Simulation summary

Q: What does DFT-PBEsol give for hcp Zn (space group P6₃/mmc)?
A: The DOS near EF (about ±0.2 eV) is 0.181 states/eV per atom and the Fermi-surface average of vF is 14.63 10⁵ m/s.

Task: estimate the DFT-PBE result for NbMo5Pt2 (space group P-4m2).
Answer: DOS near EF (about ±0.2 eV) 1.114 states/eV per atom

Q: What does DFT-PBEsol give for L12 Al₃Sc (space group Pm3̄m)?
A: The DOS near EF (about ±0.2 eV) is 0.316 states/eV per atom, the polycrystalline shear modulus in the Voigt-Reuss-Hill approximation is 73.48 GPa, the Hill-averaged Young's modulus is 174.0 GPa, the stiffness matrix element C11 is 185.2 GPa, the stiffness matrix element C12 is 44.98 GPa and the stiffness matrix element C44 is 75.81 GPa.
When it is measured, the shear modulus is 68 GPa and the Young's modulus is 166 GPa (L1_2, 298 K).

Q: What does PBE+SOC give for rhombohedral Sb (at 0.5 GPa) (remark: doubtful)?
A: The DOS near EF (about ±0.2 eV) is 0.059 states/eV per atom.

Q: What does PW91 give for AlB2-type B₂Zr?
A: The DOS near EF (about ±0.2 eV) is 0.104 states/eV per atom.

Task: estimate the PBE+D3(BJ) result for body-centered cubic Ag.
Answer: DOS near EF (about ±0.2 eV) 0.280 states/eV per atom, Fermi-surface average of vF 13.78 10⁵ m/s and total energy with respect to the face-centered cubic phase 35.63 meV atom⁻¹

Task: estimate the DFT (r2SCAN) result for ZrVB₂ (zirconium vanadium boride) (space group P4/mmm).
Answer: DOS near EF (about ±0.2 eV) 0.362 states/eV per atom and Fermi-surface average of vF 6.607 10⁵ m/s

Q: What does DFT (LDA) give for IrO₂ (iridium oxide) (space group P4₂/mnm) (+1.2% biaxial strain in the (001) plane)?
A: The DOS near EF (about ±0.2 eV) is 0.484 states/eV per atom.

Q: What does DFT (LDA) give for CGaTi₂ MAX phase (space group P6₃/mmc)?
A: The DOS near EF (about ±0.2 eV) is 0.341 states/eV per atom.

Q: What does DFT-PBE give for BaPbO3 (space group R3m)?
A: The DOS near EF (about ±0.2 eV) is 0.122 states/eV per atom.

Task: estimate the DFT (LDA) result for intermetallic NbRu₂Al (space group P4/mmm).
Answer: DOS near EF (about ±0.2 eV) 0.307 states/eV per atom and Fermi-surface average of vF 4.665 10⁵ m/s

Q: What does DFT (r2SCAN) give for alpha-Hf?
A: The DOS near EF (about ±0.2 eV) is 0.671 states/eV per atom.